Computed values

compound; space group; system; functional; remark; result; expt.
gas-phase dissociative electron attachment e⁻ + AlMe2(acac) → AlMe(acac) + CH3⁻; -; acac: acetylacetonato; ωB97M-V//ωB97X-D3(BJ); not checked against measurements; thermochemical reaction threshold ΔE(0 K) 3.84 eV; -
bare NiAl(110); -; "surface Ni atom (bonded to H, 6 Al and 4 Ni, and to Si of the adsorbate; 0.1 Å above the adsorbate-free surface's top heavy atom; one of 2 alike) beside intact adsorbed SiH2Cl2, coverage 1.08 per nm²"; RPBE ΔSCF on r2SCAN+rVV10 geometries; "its lab check passed, but had no case like this; partly dissociated, with a bond stretched by over 18%"; "Ni 2p3/2 binding energy (referenced to the Fermi level, calibrated to one measured line) 853.39 eV; Ni 2p3/2 binding energy shift relative to the substrate peak 0.52 eV"; -
Si(100)-(2×1) with two H atoms per dimer, one at each end; -; "C atom (in C11H21O2; bonded to H and 2 C) of reacted 2,2,6,6-tetramethyl-3,5-heptanedione (enol) (turned into C11H21O2 (with H from the slab, on Si)), θ = 0.42 nm⁻²"; HSE06 ΔSCF on r2SCAN+rVV10 geometries; "not checked against measurements; other products may be lower"; core-level C 1s binding-energy shift (relative to C bonded to H and 2 C in gaseous Hthd) -1.32 eV; -
gaseous RhMe; -; name: methylrhodium; CCSD(T)//ωB97X-D3(BJ); "not checked against measurements; spin-contaminated"; negative-ion vertical detachment energy 0.95 eV; -
gas-phase dissociation Ru(acac)2(CO) → Ru(acac)(CO) + acac; -; acac: acetylacetonato; B2GP-PLYP-D3(BJ)//ωB97X-D3(BJ); not checked against measurements; bond dissociation energy at 0 K 3.98 eV; -
molybdenum(210) surface; Im-3m, No. 229; miscut from (110), without reconstruction; PBEsol; not checked against measurements; surface energy σ 3.48 J m-2; Mo (Im-3m): mean surface energy = 1.96 J/m² (at melting point)
the gas-phase dissociative electron attachment e⁻ + S(OH)2 → S(OH)⁻ + OH; -; -; ωB97M-V//ωB97X-D3(BJ); not checked against measurements; thermochemical reaction threshold ΔE(0 K) 1.59 eV; -
InGaZnO₄ (amorphous, quench rate = 270 K/ps); -; O atom (bonded to 1 In, 1 Ga and 1 Zn at 1.82 to 2.02 Å), non-defective cell, melt-quench realization 6; LAK on r2SCAN geometries; "such values missed their lab check; a learned potential made the glass"; electric quadrupole coupling constant C_Q of the O-17 nucleus 5.20 MHz; -
isolated AlN(11-20) slab of 10 cation planes built from the P6_3mc wurtzite phase; -; +2% equibiaxial strain, adsorbate-free; r2SCAN+rVV10; not checked against measurements; "average nearest-neighbour bond length in cation plane 1 counted inwards from the surface (mean of upper and lower faces) 1.812 Å; average nearest-neighbour bond length in cation plane 2 counted inwards from the surface (mean of upper and lower faces) 1.899 Å; average nearest-neighbour bond length in cation plane 3 counted inwards from the surface (mean of upper and lower faces) 1.913 Å; average nearest-neighbour bond length in cation plane 4 counted inwards from the surface (mean of upper and lower faces) 1.905 Å; average nearest-neighbour bond length in cation plane 5 counted inwards from the surface (mean of upper and lower faces) 1.906 Å"; -
wurtzite Al0.67Sc0.33N with Ca on 4.17% of the cation sites and O on 4.17% of the anion sites; -; stress-free, one quasi-random Al30Sc16Ca2N46O2 cell; r2SCAN+rVV10; -; "Bader charge of Al (average) 2.49 e; Bader charge of Sc (average) 1.89 e; Bader charge of Ca (average) 1.45 e; Bader charge of N (average) -2.28 e; Bader charge of O (average) -1.48 e"; -
wurtzite zinc monoxide; -; Ag-on-Zn substitution, charge +1, spin 1, about Cs symmetry, nucleus: Zn with 4 O at 1.95 to 1.99 Å, 3.17 Å from the atom with the most spin, mean of 2 alike; DD-PBE0 on HSE06 geometries; the isotropic part lacks core polarization; "isotropic hyperfine coupling constant of ⁶⁷Zn -4.23 MHz; axial component (A∥ − A_iso)/2 of the ⁶⁷Zn hyperfine tensor -0.60 MHz"; -
an extra Cu atom in amorphous Ta2O5; -; charge +1, mean over cells; r2SCAN; "not checked against measurements; a learned potential made the glass"; diffusion barrier for 10 Å of travel starting at the global-minimum site 0.93 eV; -
the gas-phase dissociative electron attachment e⁻ + ZrFCl2 → ZrCl2⁻ + F; -; -; B2GP-PLYP-D3(BJ)//ωB97X-D3(BJ); not checked against measurements; thermochemical reaction threshold ΔE(0 K) 5.35 eV; -
H-covered Si(001)-2×1, with its top layer of Ge; -; "reaction H* + H* → H2(g) (recombinative desorption; both atoms leave one Ge atom) with both atoms from the first of two neighbouring top atoms that aren't dimerised (GeH-H and GeH-H), in-plane supercell area 2.36 nm²"; ωB97M-V//r2SCAN+rVV10; r2SCAN+rVV10 missed its lab check on barriers; "Ea 1.80 eV; Ea,rev (from adsorbed products) 0.52 eV"; -
Ni2TaAl; Fm-3m; -; r2SCAN; the lattice has imaginary phonons at 295 K in one or more functionals; lattice parameter a 5.936 Å; a = 5.96 Å
organosilicate glass (SiCOH) with two methyl groups to three Si (modelled as Si27C18O45H54); -; reaction Si-CH3 + CH3OH → Si-OCH3 + CH4 of one molecule with one Si-CH3 bond, at one 1.83 Å bond picked as typical, with the attacked Si bonded to 3 O and 1 C, and the leaving C to 3 H and 1 Si at angles of 109°, 111° and 112° to the bond, before the molecule comes; r2SCAN+rVV10; the glass is a bond-switching model; "Bader effective charge of the Si being attacked 3.16 e; q_Bader(leaving C) -0.78 e"; -
gaseous Sn(SH)3; -; name: tris(sulfanyl)tin; ωB97M-V without VV10//ωB97X-D3(BJ); not checked against measurements; average static electronic dipole polarizability 17.2 Å3; -
first transition state in the aqueous cleavage of the Si-Si bond of Si(OH)-Si under the dimer of a nine-atom cage cut from Si(100) and capped with H (a cluster model of silicon) by F⁻; -; "3 further explicit waters, etchant at 1 mol/L, associative path; at this point: Si-F forms"; B3LYP-D4/C-PCM; -; "Si-Si bond distance (bond to the leaving group) 2.418 Å; imag. freq. (abs. value) 81 1/cm; r(Si–F, forming) 2.126 Å; bond angle between the attacking and departing groups 177 deg"; -
reaction SiOC(CH3)(CHC(CH3)(O))* → acac* + Si* on Si-terminated MnP-type RhSi(011) (axes b < a < c); -; acac: acetylacetonate; rev-vdW-DF2; this method missed its lab check; Ea from the adsorbed reactant 0.88 eV; -
hafnium zirconate; Pc, No. 7; vacancy–H defect pair (Va_O–Hᵢ), polar orthorhombic phase, Hf and Zr in alternate (001) planes, charge +1, at a 3-fold site of O, C1 symmetry, local vibrational mode: the highest of 3; RPBE at r2SCAN's lattice; "the H fills the vacancy; the structure may be metastable in r2SCAN"; harmonic wavenumber 1305 1/cm; -
the gas-phase reaction In(mmp) → In + mmp; -; mmp: 1-methoxy-2-methyl-2-propoxo; ωB97M-V//PBE0-D3(BJ); "not checked against measurements; spin-orbit coupling is treated only roughly"; "bond dissociation enthalpy, ΔH_298 364.3 kJ/mol; ΔG (298 K, 1 bar) 326 kJ/mol; ΔG (500 K, 1 bar) 298 kJ/mol; ΔG (700 K, 1 bar) 270 kJ/mol"; -
single W adatom on a free-standing pristine 1H-WS₂ monolayer; -; -; rev-vdW-DF2 on r2SCAN+rVV10 geometries; "not checked against measurements; a trap on the path costs more to leave; assumes that the spin changes freely"; energy barrier for passing through the monolayer from the landing site 1.77 eV; -
Ge(111)-Cl surface; -; reaction SiH3(g) + Cl* → SiH3Cl(g) (abstraction by a radical) at a surface Ge atom, in-plane supercell area 1.25 nm²; rev-vdW-DF2//r2SCAN+rVV10; "not checked against measurements; its electronic state is in doubt"; "product-complex energy relative to the separated reactants (products adsorbed, not yet desorbed) -1.46 eV; energy of desorption of the gaseous product 0.33 eV"; -
Ir(211): cyclo[CH₂CH₂CH₂CH₂CH₂CH₂CHCH]* → cyclo[CH₂CH₂CH₂CHCH₂CH₂CHCH]* + H*; -; -; RPBE//rev-vdW-DF2; not checked against measurements; reaction energy for separately adsorbed reactants and products 0.26 eV; -
P substituting for Si at the coincidence interface of tetragonal MoSi2(110) with Si-terminated 3C-SiC(111); -; on the most loosely packed Si site, 0.71 nm²/solute, 4:9 matched surface cells, rotated 0.1°, SiC strained by -2%/-2.3%; r2SCAN; "not checked against measurements; an idealized interface, with no sites tried inside the SiC"; solute segregation energy, referenced to a substitutional site in bulk MoSi₂ (negative values favour segregation) -0.30 eV; -
amorphous In-Ga-O with In:Ga = 1:2; -; "O atom (bonded to 2 In and 2 Ga; to 2 In and 1 Ga without the defect; 2.93 Å from the defect) at an O vacancy holding one H (charge -1; as H on metal; the missing O was bonded to 2 In and 2 Ga; nearest metals Ga at 1.9 Å, Ga at 2.4 Å, In at 2.5 Å, In at 2.6 Å and In at 2.7 Å)"; HSE06 on r2SCAN geometries; "such values missed their lab check; a learned potential made the glass; metals trap two of the electrons, and in HSE06 such forms are almost never as stable as charge +1"; electric quadrupole coupling constant C_Q of the O-17 nucleus 3.29 MHz; -
Al3Sc; Pm-3m; P trapped at a vacancy of Sc; PBEsol on rescaled r2SCAN geometries; not checked against measurements; "log₁₀ cv for 50% P trapping at 100 °C (cv in vacancies per host atom) -22.8; log₁₀ cv for 50% P trapping at 400 °C (cv in vacancies per host atom) -13.0; log₁₀ cv for 50% P trapping at 800 °C (cv in vacancies per host atom) -8.4"; -
yttrium rhenium boride YReB₄; Pbam, No. 55; r2SCAN-relaxed structure, c < a < b; PBEsol; -; "a-axis ρ₀λ figure of merit in the constant-mean-free-path approximation 19.3 ×10⁻¹⁶ Ω m²; resistivity–mean free path product for transport along b, constant-λ approximation 37.6 ×10⁻¹⁶ Ω m²; (ρ₀λ)_c, constant mean free path 22.9 ×10⁻¹⁶ Ω m²; resistivity scaling figure of merit ρλ (constant-λ approximation, from orientation-averaged σ) 24.6 ×10⁻¹⁶ Ω m²"; -
gaseous TiI2; -; name: titanium diiodide; PBE0-D3(BJ)//ωB97X-D3(BJ); not checked against measurements; adiabatic ionization potential 7.82 eV; -
gas-phase reaction AlH2(CH3CH(CH3)O) → AlH2 + CH3CH(CH3)O; -; -; r2SCAN+rVV10//PBE0-D3(BJ); not checked against measurements; ΔrH(298 K) 462.7 kJ/mol; -
zinc monoselenide; F-43m, No. 216; 1/2[1-10](111) slip, shuffle set, n = 2×10²⁰ cm⁻³; LDA on r2SCAN geometries; not checked against measurements; unstable stacking energy, atoms relaxed laterally as well as along the fault normal 729 mJ/m²; -
elemental tantalum; Im-3m, No. 229; antimony on the tantalum sublattice at the γus configuration for (110) slip by 1/2[1-11]; PBEsol on r2SCAN geometries; not checked against measurements; segregation energy at the site closest to the fault plane (negative = bound) -0.182 eV; -